Simulation summary

At the GW (G₀W₀@PBE) level, rhombohedral Al2InO6Sc (space group R3) shows a calculated VBM–CBM gap of 5.60 eV.

According to DFT-LDA, trigonal C2SiTi (space group P3m1) (biaxially strained by +2.4% in the (0001) plane, cell otherwise fixed) (remark: doubtful) has an effective mass of electrons of 0.30 m0.

According to PET-OMat-S (machine-learned potential), orthorhombic CoCu (space group Imma) has a vt (polycrystal) of 2.760 km/s and a Debye temperature ΘD from the average sound velocity of 409.8 K.

At the DFT (PBE) level, Pd (space group Fm-3m) (-2% biaxial strain in the (110) plane) shows an average volume per atom of 15.2 Å³/atom. In the lab, unstrained Pd (Fm-3m) shows a volume of 14.71 Å³/atom (diffraction).

At the BLYP level, tetragonal PtY2Zn (space group P4/mmm) shows a N(E) within ~0.2 eV of EF of 0.617 states/eV per atom and an average vF of 4.625 10⁵ m/s.

According to MS2, a nanosheet of MoS4W has an electron affinity of 4.23 eV.

At the DFT (PBE) level, antiferrodistortive strontium titanium trioxide shows an average volume per atom of 12.2 Å³/atom. In experiments on it, the volume is 11.84 Å³/atom (diffraction).

At the mBJ level, monoclinic InGaO3 (space group C2/m) shows a calculated VBM–CBM gap of 3.25 eV. Experimentally, it has a band gap of 3.3 eV (β-Ga2O3 type, approximate).

At the DFT (PBE) level, monoclinic Al2Ba3HfO8 (space group Cm) shows an orientationally averaged effective hole mass (harmonic average) of 1.816 m0.

At the PBE+U level, trigonal CsMo2O8V (space group P-3m1) (external pressure of 2 GPa) shows a maximum local spin moment of 1.737 μB.

According to PET-OMat-S (machine-learned potential), Ti2CoCu (space group P4/mmm) has a Voigt–Reuss–Hill shear modulus of 39.70 GPa, a modulus of elasticity (Hill average) of 109.3 GPa, an elastic tensor component C11 of 225.6 GPa, an elastic tensor component C12 of 83.37 GPa, an elastic tensor component C13 of 132.4 GPa and an elastic tensor component C33 of 174.8 GPa.

At the HSE06@PBE level, monoclinic Ge2SSe3Sn2 (space group Pm) (biaxially strained by +3% in the (001) plane, cell otherwise fixed) shows a calculated VBM–CBM gap of 1.53 eV.

According to r2SCAN meta-GGA, monoclinic GeO7SiY2 (space group Cm) (-2% [010] uniaxial strain) has an a-axis lattice constant of 6.970 Å, a unit-cell parameter b of 8.888 Å, a cell length c of 4.881 Å, a crystal density of 4.375 g/cc, a ⟨dNN⟩ of 1.778 Å and a distance from yttrium to the closest atom in its first coordination shell of 2.212 Å.

At the CHGNet 0.3.0 (machine-learned potential) level, anti-Ruddlesden-Popper Ca4Sb2O (space group I4/mmm) (+0.8% biaxial strain in the (001) plane) shows an average volume per atom of 25.9 Å³/atom. Measurements on unstrained Ca4Sb2O (I4/mmm) find a volume of 25.53 Å³/atom (diffraction).

At the r2SCAN meta-GGA level, BePb2S2Se (space group P3m1) shows an orientationally averaged effective hole mass (harmonic average) of 0.628 m0.

At the DFT-LDA level, hexagonal tungsten monophosphide (space group P-6m2) (external pressure of 10 GPa) shows a calculated VBM–CBM gap of 0.00 eV. Experiment gives WP (B31, Pnma) at ambient pressure a band gap of 0 eV (a metal, no gap).

At the r2SCAN meta-GGA level, rhombohedral Fe3Li3O8Pt (space group R-3m) (remark: not the ground state) shows a calculated VBM–CBM gap of 0.60 eV.

At the rigid-ion Morse (force field) level, Ba4Zr3SnO12 (space group P4/mmm) (+2% biaxial strain in the (001) plane, other dimensions held) (remark: without LO-TO splitting) shows a maximum zone-center phonon frequency (no LO-TO splitting) of 807 cm⁻¹.

At the PBE+D3 level, tetragonal BiPb (space group P4/mmm) shows an average volume per atom of 32.0 Å³/atom.

At the PET-OMat-S (machine-learned potential) level, trigonal AlInN3Sc (space group P3m1) shows an average volume per atom of 11.0 Å³/atom.

At the PET-OMat-S (machine-learned potential) level, hexagonal HgSe2Sn (space group P-6m2) (remark: doubtful: it includes the strain energy of another functional's geometry) shows an E_f of -0.12 eV atom⁻¹.

At the DFT (PBEsol) level, zincblende aluminum monophosphide (space group F-43m) (remark: without LO-TO splitting) shows a maximum zone-center phonon frequency (no LO-TO splitting) of 435 cm⁻¹. In experiments on it, the zone-centre TO phonon is 54.6 meV (300 K).

According to PET-OMat-S (machine-learned potential), orthorhombic Au3Se2TaTe2 (space group Cmm2) has a Voigt–Reuss–Hill shear modulus of 13.78 GPa, a modulus of elasticity (Hill average) of 35.16 GPa, a Poisson's ratio (Hill) of 0.276, a longitudinal acoustic velocity (polycrystalline average) of 2.365 km/s, a vt (polycrystal) of 1.316 km/s and a Debye temperature ΘD from the average sound velocity of 139.0 K.

According to r2SCAN meta-GGA, In2GaTe3 (space group P-3m1) (remark: doubtful) has a N(E) within ~0.2 eV of EF of 0.382 states/eV per atom.

According to DFT (PBE), rocksalt indium(II) telluride has a N(E) within ~0.2 eV of EF of 0.506 states/eV per atom, an average vF of 9.177 10⁵ m/s, a direction-averaged Drude plasma frequency of 6.436 eV and a direction-averaged ρλ of 12.23 10⁻¹⁶ Ω m².

At the MACE-MPA-0 (machine-learned potential) level, monoclinic SSeSn (space group Pc) shows an E_f of -0.32 eV atom⁻¹.

At the r2SCAN meta-GGA level, orthorhombic Al5AsNP3 (space group Imm2) shows an effective mass of electrons of 0.33 m0.

At the GW (G₀W₀@LDA) level, TiSiO4 (space group F-43m) (started as I-4) shows a calculated VBM–CBM gap of 7.25 eV.

At the PET-OMat-S (machine-learned potential) level, tetragonal Ca2MnO6Ti (space group P4/mmm) (remark: not the ground state) shows a K0 of 156 GPa.

According to DFT (PBEsol), trigonal Al3GaN4 (space group P3m1) has a calculated VBM–CBM gap of 3.30 eV. Measurements on Al0.75Ga0.25N (alloy, wurtzite, P63mc) find a band gap of 5.25 eV (film, 300 K, deep-UV photoluminescence).

At the PW91 level, tetragonal strontium lanthanum gallate (space group I4mm) (remark: doubtful: it includes the strain energy of another functional's geometry) shows an E_f of -2.72 eV atom⁻¹.

At the DFT (PBEsol) level, hexagonal IrRu5 (space group P-6m2) (+0.8% [1-100] uniaxial strain) shows an a-axis lattice constant of 2.711 Å, a cell length c of 12.77 Å, a crystal density of 14.32 g/cc, a ⟨dNN⟩ of 2.624 Å, a distance from ruthenium to the closest atom in its first coordination shell of 2.610 Å and a longest Ru bond length in the first coordination shell of 2.711 Å.